We ran r²SCAN on NbRu [P4/mmm, No. 123] (remark: the lattice has imaginary phonons at 295 K in one or more functionals) and found that its cell length a is 3.051 Å and its lattice parameter c is 3.390 Å. In the lab, it shows a = 3.053, c = 3.408 Å (diffraction).
We ran rev-vdW-DF2 on an ordered monolayer of the thiol C18H38S (R-SH → RS* + ½ H2, R = octadecyl) on clean Ag(111) single-crystal surface (5.56 molecules per nm², 2 per cell) (remark: this kind of calculation missed its lab check; without the metal adatoms that real thiolates bind) and found that its SAM thickness (uncoated surface's top atom to molecules' top atom, H atoms excluded) is 24.2 Å.
We ran PBEsol on HSE06 geometries on the point defect Au_Si in Si (charge +1, spin 1, about Cs symmetry, nucleus: Si with 4 Si at 2.34 to 2.36 Å, 3.88 Å from the atom with the most spin, mean of 2 alike) (remark: the ground state is unsure) and found that its net unpaired spin inside the atomic Voronoi polyhedron is 0.037 electrons.
We ran B3LYP-D4/C-PCM on the third intermediate in the aqueous cleavage of the Si-N bond of SiF2-NH in the ring SiF2NH(SiH2NH)2 (a cluster model of silicon nitride) by HF (3 further explicit waters, etchant at 1 mol/L, associative path; at this point: adduct) and found that its Si-N bond distance (bond to the leaving group) is 1.965 Å, its new Si–O bond length is 1.897 Å and its angle between the newly bound group and the leaving group at the reaction center is 173 deg.
When the etch step (*O)2SiF2 + HF(g) + H2O(g) → (*O)SiF3 + *OH + H2O(g) (HF breaking the Si-O back bond, with H2O as the proton's relay; once the site has reacted with 1 HF) on amorphous SiO2 surface with 4.1 OH nm⁻² (at a site where one Si atom starts bonded to F at 1.57, F at 1.58, O at 1.59, O at 1.61 Å, 1.45 nm² cell) is calculated with RPBE//r2SCAN+rVV10 (remark: not checked against measurements; one patch of a glass that a learned potential made; one site of one small amorphous model; the surface is metastable, as it has a lower form), the E_coads of both molecules before reaction (negative if bound) is -0.78 eV, the ΔE_rxn (separated reactants → separated products) is -0.44 eV, the ΔE from separated reactants to adsorbed products, prior to desorption is -0.54 eV and the desorption energy of the product molecule is 0.09 eV.
When an O atom (neighbours Zn at 1.97 Å (which has 3 O), Zn at 1.97 Å (4 O), Zn at 2.11 Å (4 O), In at 2.15 Å (5 O); 3.37 Å from the defect) at an O vacancy (charge +1; the missing O was bonded to 1 In and 3 Zn; nearest metals Zn at 1.7 Å, Zn at 2.3 Å, Zn at 2.4 Å, In at 2.6 Å and Zn at 3.3 Å) in indium zinc oxide (amorphous, 1 In per 5 Zn) is calculated with LAK on r2SCAN geometries (remark: a learned potential made the glass; this form is never the stable one in HSE06), the s-like net spin within the atom's PAW radius is 0.006 electrons and the l = 1 projected spin population in the atom's PAW augmentation sphere is 0.071 electrons.
When the Mo/o-Hf0.5Zr0.5O2/Mo stack in short circuit ((001)-oriented Pca2_1 film, (110)-oriented metal) (8 cation planes thick, ordered alloy, bcc Mo strained to fit the film, abrupt single-domain model, polarization counted from cubic fluorite, with 1 O added for each outermost cation at its top interface, polarized away from the top interface) is calculated with LDA on r2SCAN+rVV10 geometries (remark: not checked against measurements; includes any change in the interface's reconstruction), the uncorrected ΔEox (stoichiometric → oxidised interface, vs. O2 at 0 K) is -4.23 eV per O added.
We ran ωB97M-V//ωB97X-D3(BJ) on the gas-phase dissociation InH3(OMe2)⁻ (in loosely held pieces) → InH3⁻ + Me2O (remark: not checked against measurements) and found that its ΔE of dissociation at 0 K is 0.20 eV.
We ran r²SCAN on interstitial B in monoclinic HfO2 [P21/c] (net spin 1 μB at charge -2 and 0 μB at charge -3, in a metastable form at charge -3) (remark: one charge is never the lowest (negative U)) and found that its total mass-weighted distortion ΔQ (-2/-3) is 2.87 amu^½ Å and its largest atomic displacement between the -2 and -3 charge states is 0.15 Å.
We ran LDA on wurtzite-structure GaN containing 4.17 at.% zinc and 4.17 at.% hafnium relative to total cations (stress-free, one quasi-random Ga44Zn2Hf2N48 cell, single domain) (remark: the same calculation in r2SCAN+rVV10 missed its lab check) and found that its piezoelectric modulus d33 is 3.4 pm/V, its piezoelectric modulus d31 is -1.7 pm/V, its piezoelectric modulus d15 is -3.5 pm/V and its clamped-film piezoelectric coefficient d33,f along c is 2.40 pm/V.
When an antiparallel bilayer of H-MoTe2 in AbA BaB stacking (sites lettered from the bottom, anions in capitals) is calculated with LDA (remark: not checked against measurements), the VBM relative to the vacuum level above is -5.018 eV and the conduction band minimum relative to the top vacuum level is -4.125 eV.
When wurtzite-type AlN with boron substituted on 4.17% of the cation sites ((0001) film at -2% biaxial strain, one quasi-random Al46B2N48 cell) is calculated with r2SCAN+rVV10, the cell volume per cation is 19.73 Å³, the c-to-a ratio is 1.653, the mean dimensionless internal parameter, u is 0.3762 and the in-plane film stress, averaged over the two in-plane directions (tensile > 0) is -10.8 GPa.
We ran r2SCAN on HSE06 geometries on the point defect Cu_Zr in monoclinic ZrO2 (charge +1, spin 1, about C1 symmetry, nucleus: Zr with 7 O at 2.07 to 2.19 Å, 4.46 Å from the atom with the most spin) (remark: hardly checked against measurements for such a metal; a lower, rearranged state exists; the isotropic part lacks core polarization; in a test radical the isotropic part was over 25% off the all-electron value) and found that its axial hyperfine parameter b of ⁹¹Zr (defined by A∥ = a + 2b) is -0.24 MHz.
We ran rev-vdW-DF2//PBE0-D3(BJ) on the gas-phase reaction Si(CH3)3(OC(CF3)(CHC(CF3)(O))) → Hhfac + Si(CH2)(CH3)2 (Hhfac: hexafluoroacetylacetone (enol)) (remark: not checked against measurements) and found that its ΔrH(298 K) is 267.4 kJ/mol.
We ran HSE on the point defect Cu_i in c-In2O3 (in the lowest form on its migration path) (remark: not checked against measurements) and found that its minimum eigenvalue of the elastic dipole tensor P(q = +1), electron chemical potential at the VBM (positive for a defect that expands the host) is 7.2 eV, its median eigenvalue of Pij for q = +1 and EF = Ev (positive = lattice expansion) is 14.2 eV and its maximum principal elastic dipole, charge +1, EF − E_VBM = 0 (positive for expansion) is 15.2 eV.
When P42/nmc-phase ZrO2 whose cation sites are 9.38% Ba and whose O sites are 4.69% vacant, the vacancies compensating the dopant (stress-free, one quasi-random Zr29Ba3O61 cell) is calculated with HSE06 on r2SCAN+rVV10 geometries (remark: not checked against measurements; the tetragonal cell is distorted, and is tetragonal only on average), the computed band gap (counting any defect levels) is 5.20 eV.
We ran HSE on N occupying the oxygen site in amorphous 3:1:1 In-Ga-Zn oxide (mean over sites) (remark: a learned potential made the glass; not checked against measurements, and a related check on crystals missed) and found that its charge-state transition level (+/−) referenced to the VBM is 1.72 eV.
When the gas-phase dissociative ionization e⁻ + AsN → As⁺ + N + 2 e⁻ (parent molecule: arsenic mononitride) is calculated with r2SCAN-D4//ωB97X-D3(BJ) (remark: an atom's spin-orbit lowering may be too small), the 0 K thermochemical limit for the reaction is 14.58 eV.
When the surface reaction RhCl(PF3)2(ads) + AlH2(ads) → Rh(PF3)2(ads) + AlH2Cl(ads) on Al/Rh-terminated RhAl(110) is calculated with rev-vdW-DF2 (remark: this method missed its lab check; the barrier may be far too high, as the path may not begin at the reactant's lowest pose; no saddle was found on the path), the energy of the highest point on the proposed path relative to the reactants adsorbed separately is 0.67 eV.
When antipolar Pbca-ZrO2 with 6.25% of the host cations replaced by yttrium and 6.25% by niobium (clamped to the polar phase's (001) plane at 0% biaxial strain, in its own lowest orientation, one quasi-random Zr28Y2Nb2O64 cell) is calculated with r2SCAN+rVV10 (remark: not checked against measurements), the energy above the polar Pca2_1 film is -12.0 meV per formula unit.
We ran PBEsol (partly with r2SCAN force constants) + T-matrix and Boltzmann transport on the point defect Ge_Ga in GaP (charge +1, no free-carrier scattering, 1e20 defects/cm³) (remark: the same calculation in r2SCAN missed its lab check on dopants that give free carriers; the defect's scattering is probably a little low) and found that its 300 K lattice thermal conductivity with phonon MFPs boundary-limited to 20 nm is 7.74 W/m·K, its 300 K lattice thermal conductivity with phonon MFPs boundary-limited to 100 nm is 20.3 W/m·K and its 300 K lattice thermal conductivity with phonon MFPs boundary-limited to 1000 nm is 51.0 W/m·K.
We ran optB86b-vdW on r2SCAN geometries on cobalt diffusion via vacancies in HfN [Fm-3m, No. 225] (on Hf's site, paired with a vacancy of Hf) (remark: not checked against measurements; activation energies built on it missed their lab check) and found that its migration energy for three-dimensional diffusion is 3.09 eV and its highest saddle-point energy for solute jumps, relative to the most stable solute–vacancy pair is 3.09 eV.
When SiGe (F-43m) with In replacing 1.56% of the Ge atoms (3.7×10²⁰ cm⁻³) (ordered alloy, periodic array of neutral dopants, at the undoped r2SCAN lattice, no spin-orbit coupling) is calculated with LAK on r2SCAN geometries (remark: not checked against measurements), the doping-induced valence band edge shift (aligned at the host cores) is 0.116 eV, the Bloch character retained by the valence band edge is 87 %, the In character of the VBM is 5.1 %, the CBM energy of the doped crystal relative to the pristine CBM, after alignment at the host cores is 0.027 eV, the Bloch spectral weight of the CB edge is 99 % and the fraction of the conduction band edge state on indium is 0.5 %.
We ran r²SCAN on Ce-doped tetragonal ZrO2 (P42/nmc) with 12.5% of the cation sites substituted (clamped to the polar phase's (001) plane at -2% biaxial strain, in its own lowest orientation, one quasi-random Zr28Ce4O64 cell) (remark: not checked against measurements) and found that its average high-frequency dielectric constant ε∞ is 5.33.
When H interstitial in amorphous In-Ga-O (In:Ga = 1:1) (180-atom sample no. 5, Fermi level at the conduction band minimum, against ½H2) is calculated with HSE (remark: a learned potential made the glass; the activation energy is too high, to judge by measurements), the formation plus migration energy for long-range diffusion, from the lowest-energy site, charge state +1 is 0.33 eV.
We ran DD-PBE0 on r2SCAN geometries on interstitial Ni in amorphous Al2O3 (charge +1, Fermi level at mid-gap, mean over cells' lowest sites) (remark: not checked against measurements; a learned potential made the glass; the glass settled further in some cells) and found that its formation energy with μ_Ni set to the energy of an isolated Ni atom is -2.84 eV.
When a two-atom system of uncharged Ti and Lu in free space (lowest electronic state found, spin-unrestricted) is calculated with scalar-relativistic r2SCAN, the net unpaired electron count at an internuclear distance of 1.3 Å is 3, the net unpaired electron count at an internuclear distance of 1.4 Å is 3, the net unpaired electron count at an internuclear distance of 1.5 Å is 1, the net unpaired electron count at an internuclear distance of 1.6 Å is 1, the net unpaired electron count at an internuclear distance of 1.8 Å is 5 and the net unpaired electron count at an internuclear distance of 2 Å is 5.
We ran r2SCAN with HSE06 band edges on interstitial Al in GeSi3 [P-4m2] (an ordered alloy, with the pure elements as reservoirs) (remark: a lower state may be missing; not checked against measurements) and found that its formation energy with the Fermi level at midgap is 2.71 eV and its lowest-formation-energy charge state at midgap is 1 e.
When an O atom (bonded to 2 In and 2 Zn at 1.92 to 2.17 Å) in amorphous In-Ga-Zn oxide (In:Ga:Zn = 4:2:3) (defect-free, quenched sample 2) is calculated with HSE06 on r2SCAN geometries (remark: such values missed their lab check; a learned potential made the glass), the ¹⁷O quadrupole coupling constant (C_Q) is 0.76 MHz.
When a C atom (in C2H6N; bonded to 3 H and N; one of 2 alike) of the adsorbed product of the step Hf(NMe2)4 → Hf(NMe2)3* + NMe2* on clean TiN(100) slab (coverage 0.86 per nm²) is calculated with RPBE ΔSCF on r2SCAN+rVV10 geometries (remark: its lab check passed, but had no case like this; the program warned about the relaxation's electronic state; the product may have lower forms; the hole is probably overscreened in this small cell), the binding energy of the C 1s photoemission line (zero at the Fermi level, calibrated using one measured line) is 286.11 eV.
We ran r²SCAN on the point defect As_O in ZnInGaO4 [R3m, No. 160] (on the 3a site with 1 Ga + 3 Zn neighbours at a mean 1.98 Å) and found that its number of unpaired electrons in the +5 charge state is 0.0, its number of unpaired electrons in the +1 charge state is 0.0, its number of unpaired electrons in the 0 charge state is 1 and its number of unpaired electrons in the -1 charge state is 0.0.
When an added N atom (bonded to 1 O at 1.49 Å, 2 Ga at 1.97 Å and 1 In at 2.31 Å; 6.7 Å into the amorphous InGa3Zn2O8 from the interface) at an O vacancy with added N (charge +1; 6.7 Å into the amorphous InGa3Zn2O8 from the interface) in a stack of amorphous HfO2 on amorphous InGa3Zn2O8 is calculated with HSE (remark: one small model of the interface; includes a wider rearrangement of the stack), the q_N (IAO, ground state) is -0.51 e.